Calculated properties

IrRu5 intermetallic (Cmmm), at 12 GPa
functional: GGA-PBEsol
volume: 13.0 Å3/atom

ThTeF2 (Pmmn)
functional: mTASK
remark: doubtful
effective mass of electrons: 4.24 m_0

lanthanum scandium oxide (P2/c)
functional: HSE06
calculated bandgap: 4.89 eV
measured: LaScO3 (Pnma): band gap = 6.0 eV (onset of optical conductivity)

Pd4In3Sn2Sb (palladium indium tin antimonide) (P3m1)
functional: r²SCAN
calculated bandgap: 0.00 eV

CuAg2AsSe4 (Ama2)
functional: PET-MAD-S 1.6 (machine-learned potential)
volume: 23.8 Å3/atom

PbCrS2 (P4/nmm)
functional: LDA
electronic DOS in a window of about ±0.2 eV centered on the Fermi energy: 0.535 states/eV per atom
near-EF spin polarization: -0.45 %
highest spin moment of any atom: 2.503 Bohr magnetons

Cu2CoTiSe4 (copper cobalt titanium selenide) (I-42m)
functional: GGA-PBEsol
electronic DOS in a window of about ±0.2 eV centered on the Fermi energy: 0.535 states/eV per atom
near-EF spin polarization: -87.90 %
highest spin moment of any atom: 1.941 Bohr magnetons

Na2HgSnS2Te2 (Fmm2)
functional: HSEsol
calculated min. direct gap: 0.871 eV

Pb4Cd4Se2Te3S3 (Pm)
functional: GGA-PBEsol
ΔHf: -0.40 eV/atom

stannite Cu2HgGeS4 (I-42m), -2% biaxial strain in the (110) plane
functional: r²SCAN
volume: 19.4 Å3/atom
measured: unstrained Cu2HgGeS4 (I-42m): volume = 19.84 Å³/atom (diffraction)

HfWN (hafnium tungsten nitride) (P4/nmm)
functional: r²SCAN+rVV10
ΔHf: -1.27 eV/atom

Fe7Sn (I4/mmm), -3% uniaxial strain along [001], other dimensions held
functional: GGA-PBEsol
mean NN distance: 2.441 Å
minimum first-shell distance around Sn: 2.548 Å
maximum first-shell bond length around tin: 2.886 Å

ZrFeRh4 (F-43m)
functional: SevenNet-0 (machine-learned potential)
remark: without LO-TO splitting
ω_max(Γ): 366 cm⁻¹

Ga8N3As4Sb (P3m1)
functional: MACE-MPA-0 (machine-learned potential)
volume: 19.5 Å3/atom

FeSb2O6 (P-31m), 33% unlike-species pairs, P-31m ordering
functional: HSE06
electronic DOS in a window of about ±0.4 eV centered on the Fermi energy: 0.058 states/eV per atom
near-EF spin polarization: -69.51 %
highest spin moment of any atom: 4.169 Bohr magnetons

GaScB2O6 (R-3)
functional: r²SCAN
effective mass of electrons: 1.89 m_0